Task: estimate the r²SCAN result for TmMn2O5 (Pbam).
Answer: atomic volume 11 A^3/atom

Task: estimate the r²SCAN result for NiTeO4 (P2_1/c, no. 14).
Answer: atomic volume 11 A^3/atom

Task: estimate the r²SCAN+rVV10 result for ZnRh2O4 (Fd-3m).
Answer: atomic volume 11 A^3/atom
In experiments on it, the volume is 11.12 Å³/atom (diffraction).

Q: What does r²SCAN give for Dy5Mg2 (I4/mmm, no. 139)?
A: The atomic volume is 29 A^3/atom.

Task: estimate the r²SCAN result for Na2ZnGeO4 (Pc, no. 7).
Answer: atomic volume 13 A^3/atom
Experiment gives Na2ZnGeO4 (Pc) a volume of 13.26 Å³/atom (diffraction).

Task: estimate the r²SCAN+rVV10 result for TlSeS (C2, no. 5).
Answer: atomic volume 27 A^3/atom

Q: What does r²SCAN+rVV10 give for HfTi2N4 (Cmcm, no. 63)?
A: The atomic volume is 10 A^3/atom.

Task: estimate the r²SCAN result for Mn2Fe3Ga3 (Pmmm).
Answer: atomic volume 13 A^3/atom

Task: estimate the r²SCAN0 result for TlBH4 (F-43m).
Answer: atomic volume 13 A^3/atom

Q: What does r²SCAN give for BaIn2Ge2 (P-3m1, no. 164)?
A: The atomic volume is 29 A^3/atom.

Q: What does r²SCAN+U+rVV10 give for BiO2 (C2/c, no. 15)?
A: The atomic volume is 14 A^3/atom.
When it is measured, the volume is 13.98 Å³/atom (diffraction).

Q: What does r²SCAN give for CdIn2SnAs4 (I-42m, no. 121)?
A: The atomic volume is 28 A^3/atom.